DFT results

Formula, Space group, Case, Theory, Remark, Result, measured
TaMo2WN2, P4mm, -, hybrid DFT (HSE06), -, V/N 12 Å3/atom, -
orthorhombic Al₄Cu₂AgIr, "Cmm2, #35", -, PET-OMat-S (machine-learned potential), -, shear modulus (VRH average) 27.76 GPa; VRH-averaged elastic modulus E 77.88 GPa; Poisson's ratio (Voigt–Reuss–Hill average) 0.403; longitudinal wave velocity of the polycrystalline aggregate 4.688 km s⁻¹; v_t (polycrystal) 1.891 km s⁻¹; Debye temperature from elastic constants 262.6 K, -
orthorhombic In₃Al₂Ga₂P₇, "Imm2, #44", -, hybrid DFT (HSE06), -, computed energy band gap 2.2 eV, -
tetragonal Bi₅In₂Ga₃, "I-4m2, #119", +2.4% biaxial (100) strain at constant perpendicular cell length, DFT-PBEsol, -, "near-Fermi-level density of states (DOS, window half-width ≈ 0.2 eV) 0.152 states/eV per atom; E_strained − E_unstrained 10.42 meV/atom; half-trace of the in-plane stress tensor (compression negative) 1.922 GPa", -
Ba3GeO, Pm-3m, -, DFT-PBEsol, -, max. Γ phonon freq. (computed cell) 314.6 cm^-1, -
rhombohedral IrMn₃Hf₂, "R-3m, #166", -2% biaxial strain parallel to (11-20), SevenNet-0 (machine-learned potential), not the ground state; doubtful: it relaxed to a cell whose proportions differ from the given one's by over 8%; without LO-TO splitting, highest phonon wavenumber at q = 0 (without LO–TO splitting) 314 cm^-1, -
double perovskite Ba2ScTaO6, Fm-3m, -, DFT (LDA), -, computed energy band gap 3.1 eV, "band gap 4.66 eV (powder, diffuse reflectance)"
trigonal Ga₇InSe₆S₂, "P3m1, #156", -1% uniaxial deformation along [11-20], r2SCAN+D3(BJ), -, cell length a 3.739 Å; length of lattice vector c 32.19 Å; density 4.891 g/cm³; average nearest-neighbor distance 2.440 Å; minimum first-shell distance around Ga 2.368 Å; distance from gallium to the furthest atom in its first coordination sphere 2.605 Å, -
monoclinic K₂HOCl, "P2₁/m, #11", -, PBEsol+D3, -, V/N 20 Å3/atom, -
delafossite ScCuO₂, "R-3m, #166", -, WC, doubtful: it includes the strain energy of another functional's geometry, formation enthalpy -2.5 eV atom⁻¹, -
orthorhombic Al₃Cu₆Mo₂Ta, "Cmmm, #65", -, MACE-MPA-0 (machine-learned potential), -, formation enthalpy -0.1 eV atom⁻¹, -
rhombohedral InKCs₂Cl₆, "R-3, #148", -, vdW-DF3-opt1, doubtful: the cell and its end members may not have kept one structure, alloy formation enthalpy from the R-3 parent compounds K₃InCl₆ and Cs₃InCl₆ -35.52 meV/atom, -
hexagonal SnO, "P6₃mc, #186", -, hybrid DFT (HSE06), -, computed lowest direct bandgap 2.319 eV, SnO (P4/nmm): smallest direct gap 2.27 eV
monoclinic In₃AlGaBAs₆, "Cm, #8", -, PET-OMat-S+D3(BJ) (machine-learned potential), -, formation enthalpy -0.1 eV atom⁻¹, -
tetragonal SnHgSe₂, "P4/mmm, #123", -, SevenNet-l3i5 (machine-learned potential), -, formation enthalpy -0.3 eV atom⁻¹, -
orthorhombic In₃VO₄Cl₄, "Fmm2, #42", -, r2SCAN+D3(BJ), doubtful, directionally averaged hole effective mass (harmonic mean) 3.310 m_0, -